Simulation summary

r²SCAN+rVV10 gives tetragonal BeK2GeS4 (#121) a density of 2.79 g/cc, an E_compound − E_competing phases of 49 meV/atom and an atomization energy per atom of 3.86 eV/atom.
DFT-r2SCAN gives tetragonal TiCu2K2S4 (#132) an E_f of -1.24 eV/atom.
DFT-r2SCAN predicts that triclinic ZnLiI5 (#1) has a density of 4.24 g/cc and an atomization energy per atom of 2.01 eV/atom.
DFT-HSE06 gives HP3-SiS2 a theoretical bandgap of 4.03 eV.
DFT-r2SCAN gives ThCuAsO (P4/nmm) a V/N of 16.6 A^3/atom.
DFT-r2SCAN gives cubic InNiMgLi (#216) a resistivity ρ at 300 K of 5.7 micro-ohm cm.
r²SCAN+rVV10 gives tetragonal TcReTaSb (#129) a net magnetization of 0.00 Bohr magnetons per atom.
r²SCAN+rVV10 gives triclinic AlN3Cl2 (#2) a theoretical lowest direct bandgap of 4.72 eV.
G0W0@r²SCAN predicts that rhombohedral ZnLuPO (#166) has a G0W0-corrected r2SCAN minimum direct band gap of 1.93 eV and a difference between the direct and fundamental band gaps (G0W0 from r2SCAN) of 0.05 eV.
DFT-r2SCAN predicts that rhombohedral IrTc3Si4 (#146) has a density of 9.29 g/cc, an E_compound − E_competing phases of 2 meV/atom, an atomization energy per atom of 6.14 eV/atom and a N(EF) of 0.58 per eV per atom.
DFT-r2SCAN predicts that alpha-YSF (P4/nmm) has a V/N of 16.2 A^3/atom. Experiment gives YSF (P63/mmc) a volume of 19.88 Å³/atom (diffraction).
DFT-r2SCAN gives AgBiSnS3 (Cmc21) a V/N of 27.4 A^3/atom.